DFT results

compound, symmetry, case, method, remark, result, experiment
SrPb7Ti12O32, Cm, -, HSE06+D3, -, energy of formation -2.6 eV/atom, -
Ta3Al3C, Fd-3m, -, DFT-r2SCAN, -, elongation of the equilibrium shape 1; flatness of the equilibrium shape 1; mean surface energy of the equilibrium shape 2.202 J/m²; formation energy of a 5 nm particle -0.214 eV per atom; sphericity of the equilibrium shape 0.96, -
A15 Mo3Sn, Pm-3n, (110) surface, r2SCAN+rVV10, -, surface energy 2.7 J/m2, -
Hf2(CN2)N2, P-3m1, -, "the study of doping limits (r2SCAN, against HSE06's band edges)", -, n-type doping limit below the conduction-band bottom 0.564 eV; p-type doping limit above the valence-band top 0.70 eV, -
rock-salt yttrium nitride(100) slab, Fm-3m, -, r2SCAN+rVV10, -, surface energy 1.3 J/m2, -
CuZn2InSe4, I-42m, neutral vacant selenium site, r2SCAN+rVV10, -, change of the net moment by a vacancy 0.00 μB, -
NbGe, Fm-3m, treated as non-magnetic, DFT-r2SCAN, -, volume 18 Å³/atom, -
Ba7YW8O32, C2, (100) surface, DFT-r2SCAN, -, surface energy 1.5 J/m2, -
Lu2CCl2, R-3m, -, "the study of doping limits (r2SCAN+rVV10, against HSE06's band edges)", -, n-type doping limit below the conduction-band bottom -1.73 eV; p-type doping limit above the valence-band top 0.60 eV, -
Sc2MoO6(110) slab, P42/mnm, -, r2SCAN+rVV10, -, ionization energy 7.3 eV, -
ZrTe3 (zirconium tritelluride), P21/m, -, r2SCAN+D4, -, exfoliation energy 18.7 meV/Å², -
Ca2Pt4Al3, Cmce, -, DFT-r2SCAN, -, net moment 0.0 μB/atom, -
Pd6Al5, Immm, -, DFT-r2SCAN, -, shear modulus 42 GPa; Young's modulus 116 GPa, -
KUO3, Pm-3m, -, DFT-r2SCAN, the magnetic order is undecided, largest atomic moment 0.92 μB; magnetisation 0.00 T; lead of parallel spins over the best other order -15 meV per magnetic atom, "ordered moment = 0.2 μB (for U, roughly, at a low temperature, by neutron diffraction, on a powder)"
La2PI2, P-3m1, -, r2SCAN+D4, -, volume 36 Å³/atom, -
Mo7ReS16, Amm2, -, r2SCAN+rVV10, -, largest atomic moment 0.29 μB; magnetisation 0.00 T; lead of parallel spins over the best other order -19 meV per magnetic atom, -
HfTi2O6, Pbcn, -, DFT-HSE06, -, calculated band gap 4.8 eV, -
Cu3Co3Te2O12, R-3, -, r2SCAN+U, -, bulk modulus 163 GPa, -
MoSi2-type Ti2Zn(103) slab, -, -, DFT-r2SCAN, -, work function 4.4 eV, -
BiSc3S6, P21/m, -, r2SCAN+D4, -, volume 21 Å³/atom, -
Ta3B2, P4/mbm, neon interstitial, DFT-r2SCAN, -, binding energy of one added Ne atom -10.56 eV; volume that one added Ne atom takes up 14.1 Å³; change of the cell's net moment with one Ne atom added 0.00 μB, -
LaNbO3(TeO3), P-1, -, DFT-r2SCAN, -, bulk modulus 92 GPa, -
Zr7Ta8CrC16, P-1, -, DFT-r2SCAN, -, energy of formation -0.8 eV/atom, -
ordered Hf0.8Zr0.2N(310) slab, I4/m, -, DFT-PBEsol, -, work function 2.3 eV, -
AgGa3P2Te2, P-4m2, -, r2SCAN+rVV10, -, shear modulus 28 GPa; Young's modulus 72 GPa, -
La3Ni4Ga2, C2/m, -, r2SCAN+rVV10, -, density 7.58 g/cm³; energy above competing phases 18 meV/atom; cohesive energy 4.75 eV/atom; states at Fermi level 0.77 per eV per atom, -
Ca4ZnO5, I4, -, DFT-HSE06, -, calculated band gap 4.9 eV, -
GaO (gallium monoxide), Imm2, -, DFT-HSE06, -, calculated band gap 2.8 eV, -
LiCu6Au12(32-51) slab, R-3, -, DFT-r2SCAN, -, work function 4.9 eV, -
Ca3MoO6, R-3, thorium incorporated on the calcium sublattice, the study of a defect in HSE06 (with r2SCAN's lattice and size correction), -, "defect's donor level by HSE06, below the conduction-band bottom 0.80 eV; defect's deepest level by HSE06, from the nearer band edge 1.09 eV", -
K2ZnGeH(SH)S3, P-1, -, DFT-r2SCAN, -, net moment 0.0 μB/atom, -
Cu2CdSnTeSe3, Cm, -, r2SCAN+rVV10, -, volume 26 Å³/atom, -